Formula & Symmetry & Case & Theory & Remark & Result & experiment \\
\hline
(11-20) BaO2Zr surface & No. 160 & 3.7-Å-thick slab & DFT (PBE) & - & surface energy 0.19 J/m2 & - \\
Ag3Mg & No. 139 & - & DFT (PBEsol) & - & volume 16.9 Å³/atom & Ag3Mg (Pm-3m): volume = 17.34 Å³/atom (diffraction) \\
LiCrPBr & P3m1 & (11-20) surface, 7.0 Å film & DFT (PBE) & - & calculated band gap 0.24 eV & - \\
PdAu & R-3m & neutral O interstitial, under +1% of biaxial strain in the (0001) plane ({111} on the underlying cubic axes), 32-atom cell, Au-rich & DFT (PBE) & doubtful: it includes the strain energy of another functional's geometry & defect formation energy 1.64 eV & - \\